DFT (PBEsol) gives cubic perovskite barium stannate a heat of formation of -2.34 eV atom⁻¹.
In the lab, Bi2Te3 (R-3m) shows a band gap of 0.15 eV (300 K). HSE03 gives Bi2Te3 (R-3m) a calculated electronic band gap of 0.45 eV.
DFT (PBE) gives NbCrCN (P3m1) (+2% biaxial strain in the (11-20) plane) a lattice constant a of 2.890 Å, a lattice constant c of 5.634 Å, a ρ_calc of 7.082 g/cm3, an average distance from each atom to its closest neighbor of 2.113 Å, a shortest bond length from Cr to its first coordination sphere of 2.062 Å and a distance from Cr to its farthest first-shell neighbor of 2.123 Å.
HSE06 hybrid DFT predicts that ordered W0.5Mo0.5Se0.5S0.5Te (P3m1, #156) (+1.6% uniaxial deformation along [11-20], cell otherwise fixed) has a calculated electronic band gap of 0.90 eV.
MACE-MPA-0 (machine-learned potential) gives GeGaSbS4 (I-4m2, #119) a heat of formation of -0.21 eV atom⁻¹.
In the lab, unstrained MgZn3Te4 (alloy, F-43m) shows a band gap of 2.4 eV (UV-vis-NIR transmittance). HSE06 hybrid DFT predicts that MgZn3Te4 (Amm2) (+0.75% biaxial strain in the (001) plane) has a calculated electronic band gap of 2.10 eV.
DFT-LDA predicts that CoNi3Si8 (R-3m, #166) (+1% axial strain in the [100] direction) has a lattice constant a of 3.795 Å, a lattice constant c of 36.83 Å, a ρ_calc of 5.024 g/cm3, an average distance from each atom to its closest neighbor of 2.287 Å, a shortest bond length from Si to its first coordination sphere of 2.252 Å and a distance from Si to its farthest first-shell neighbor of 2.676 Å.
In the lab, SiC (24-layer polytype, R3m) shows a volume of 10.37 Å³/atom (diffraction). r2SCAN meta-GGA gives 4H-silicon carbide (initial symmetry P63mc) a mean atomic volume of 10.3 Å3/atom.
DFT (PBE) gives TaNb3Co8 (R3m) a D(E) averaged from about 0.4 eV below to about 0.4 eV above E_F of 1.551 states/eV per atom, a spin polarisation of the electronic states near the Fermi level of -5.09 % and a max. atomic spin moment m_s of 0.224 Bohr magnetons.
DFT (PBEsol) gives LiCuS (F-43m, #216) a mean atomic volume of 13.7 Å3/atom.
Experiment gives Sb2O4 (phase not stated) a formation enthalpy of -895.81 kJ/mol (298 K). DFT (PBEsol) gives β-antimony tetroxide a heat of formation of -1.38 eV atom⁻¹.
DFT (PBE) predicts that Al2NP (P3m1, #156) (biaxially strained by +1% in the (11-20) plane) has a lowest Γ-point phonon frequency excluding acoustic modes (imaginary reported as negative) of 148.4 cm-1.
In the lab, unstrained MnS (F-43m) shows a volume of 21.95 Å³/atom (diffraction). MACE-MPA-0 (machine-learned potential) predicts that manganese sulfide (Cmc21, #36) (-1.5% axial strain in the [100] direction) has a mean atomic volume of 22.9 Å3/atom.
DFT-LDA predicts that a sheet of As has a D(E) averaged from about 0.4 eV below to about 0.4 eV above E_F of 0.110 states/eV per atom and an in-plane ⟨Y_2D⟩ of 45.53 N/m.
PET-OMat-S (machine-learned potential) predicts that beta-LiPb (Pm-3m) has a B_0 of 33 GPa.
GFN1-xTB (tight binding) predicts that tungsten sulfoselenide (Cm, #8) (biaxially strained by +1% in the (001) plane) has an E_strained − E_unstrained of 2.418 meV/atom and an average in-plane stress (σ_xx + σ_yy)/2 (tensile > 0) of 2.137 GPa.
rev-vdW-DF2 gives alpha-SnO (P4/nmm) (+2.4% biaxial strain in the (001) plane, other dimensions held) (remark: without LO-TO splitting) an ω_max(Γ) of 399 cm-1.
DFT (PBEsol) gives α-cadmium indium selenide (-3.6% axial strain in the [100] direction) (remark: doubtful) an ε(0) of 11.8.
DFT (PBEsol) gives Cs4V2S5 (Cm, #8) a calculated electronic band gap of 0.00 eV.
PET-OMAD-S (machine-learned potential) predicts that InGaAlN3 (Cc) (remark: without LO-TO splitting) has an ω_max(Γ) of 686 cm-1.
DFT (PBEsol) gives Mn2Fe3 (Fmmm) (-1.2% biaxial strain in the (001) plane) a D(E) averaged from about 0.2 eV below to about 0.2 eV above E_F of 1.272 states/eV per atom, a spin polarisation of the electronic states near the Fermi level of 41.97 %, a max. atomic spin moment m_s of 2.005 Bohr magnetons, an E_strained − E_unstrained of 4.714 meV/atom and an average in-plane stress (σ_xx + σ_yy)/2 (tensile > 0) of -6.262 GPa.
r2SCAN meta-GGA gives RuPt (P4/mmm, #123) (biaxially strained by -0.8% in the (001) plane) an ε_zz (z normal to the (001) plane) of 0.856 %.
DFT (PBEsol) gives Na9Ga4 (Cmcm, #63) (biaxially strained by -1.5% in the (001) plane) an E_strained − E_unstrained of 1.805 meV/atom and an average in-plane stress (σ_xx + σ_yy)/2 (tensile > 0) of -0.720 GPa.
DFT (PBEsol) gives CsRbTeI6 (F-43m) (+1.5% uniaxial strain along [001]) a ρ_calc of 4.731 g/cm3, an average distance from each atom to its closest neighbor of 3.184 Å, a shortest bond length from Te to its first coordination sphere of 2.929 Å, a distance from Te to its farthest first-shell neighbor of 2.935 Å and a mean lateral strain ε_lat of -0.471 %.